Computed values

HSE06 predicts that Na2CuTe2 (I4/mmm) has a calculated least direct gap of 0.71 eV.
HSE06 predicts that Na₂TiTeO₆ (R3) has a calculated least direct gap of 4.59 eV, a density of 4.24 g/cm³ and an energy above competing phases of -35 meV/atom.
HSE06 gives RbDyS2 (R-3m) (remark: 4f levels left out) a calculated least direct gap of 3.83 eV.
HSE06 gives Ra3BiO3Br3 (P21/m) a calculated least direct gap of 4.72 eV and a calculated band gap with spin-orbit coupling of 4.65 eV.
PBE gives CsAl(CO₃)₂ (C2) a calculated least direct gap of 5.00 eV.
r2SCAN predicts that LiCrMoCl₇ (P2/c) has a calculated least direct gap of 1.56 eV.
r2SCAN+rVV10 predicts that BeAs2 (C2/c) has a calculated least direct gap of 0.60 eV.
HSEsol predicts that BaZnGe₂Se₆ (P1) has a calculated least direct gap of 2.70 eV, a density of 5.22 g/cm³ and an energy above competing phases of 12 meV/atom.
r2SCAN+rVV10 predicts that Na₃Bi (P6₃/mmc) has a calculated least direct gap of 0.09 eV. Experimentally, Na3Bi (bilayer (two triple layers), (001) oriented, P63/mmc) has a band gap of 0.41 eV (few layers, film, 2 layers, 5 K, scanning tunnelling spectroscopy).
HSE06 predicts that RuBi2 (Pnnm) has a calculated least direct gap of 0.56 eV.
HSE06 predicts that LuSc(BO₃)₂ (R3̄) has a calculated least direct gap of 6.59 eV.
r2SCANh gives Bi₂TaO₅Br (C2/m) a calculated least direct gap of 3.02 eV, a density of 6.94 g/cm³ and an energy above competing phases of 195 meV/atom.